crystal; symmetry; system; method; remark; result; expt.
AlTa2C MAX phase; -; (0001) facet; r²SCAN; -; ΔE_H* (r2SCAN) -1.308 eV; -
RbNaTiO3; C2/c; -; r²SCAN; -; atomic volume 15 Å3/atom; -
Ta2HfTe6; C2/m, monoclinic; -; r2SCAN+rVV10; -; "density 8.53 g cm⁻³; ΔE vs. competing phases 41 meV per atom; E_coh 4.84 eV/atom; density of states at the Fermi energy 0.51 per eV per atom"; -
GdMg2Co; Cmcm; -; r²SCAN; -; atomic volume 21 Å3/atom; -
Ta3Te2; I4/mmm, tetragonal; pH: 7; a Pourbaix diagram (r2SCAN+rVV10, with tabulated energies of ions and oxides); -; "Pourbaix decomposition energy at pH 7 and 1.23 V 7.07 eV/atom; mole fraction of constituent elements other than O and H leached or evolved as gas at 1.23 V, pH 7 40 %; volume of O-bearing solid corrosion products normalized to the volume of material consumed (pH 7, 1.23 V) 1.1"; -
Ruddlesden-Popper Al2Ho2SrO7; -; -; HSE06 with spin-orbit coupling where it matters, over all directions; without spin-orbit coupling; CBM effective mass 0.57 m₀; -
Na2CeO3; C2/c; -; the study of doping limits (r2SCAN, against HSE06's band edges); -; "n-type doping limit below the CBM 0.11 eV; p-type dopability limit above the valence band edge 1.36 eV"; -
CoFe4Th; P-6m2, hexagonal; (10-10) facet; r²SCAN; -; surface energy γ 1.9 J m⁻²; -
Zn16HgMg7S24; Pm, monoclinic; -; r2SCANh; -; "calculated band gap including spin-orbit coupling 3.45 eV; density 3.65 g cm⁻³; ΔE vs. competing phases 17 meV per atom"; -
chalcopyrite AlAgSe2; -; start: r²SCAN; G0W0@r2SCAN; -; "lowest direct Eg^QP (G0W0 from r2SCAN) 2.61 eV; direct QP gap minus fundamental QP gap (G_0W_0 from r2SCAN) 0.00 eV"; band gap = 2.55 eV (chalcopyrite)
Mo16FeNi31; Fmm2; -; r²SCAN; -; formation energy 0.0 eV/atom; -
Sb16Se21S3; P-1, triclinic; gap: HSE06, wavelength: 589, thickness: 500; r2SCAN+rVV10; -; calculated Kane energy parameter of the lowest vertical band-to-band transition 0.15 eV; -
Ga2TeSe2; I41md; -; HSE; -; "calculated smallest valence-to-conduction band separation at the same k-point 2.66 eV; calculated band gap including spin-orbit coupling 2.32 eV"; -
ilmenite-type MgGeO3; R-3, rhombohedral; -; r2SCAN+U; -; "elastic shear modulus 108 GPa; elastic modulus 271 GPa"; -
CuMg2GaS4; I-42m; (110) surface; r²SCAN; -; surface energy γ 0.6 J m⁻²; -
Sc2O3; R-3c, rhombohedral; -; r²SCAN; -; "density 3.92 g cm⁻³; E_coh 7.14 eV/atom"; Sc2O3 (Ia-3): density = 3.864 g/cm³ (powder, given as specific gravity), cohesive energy = 7.03 eV per atom (with the zero-point motion left in, extrapolated to 0 K, from enthalpies of formation and atomisation)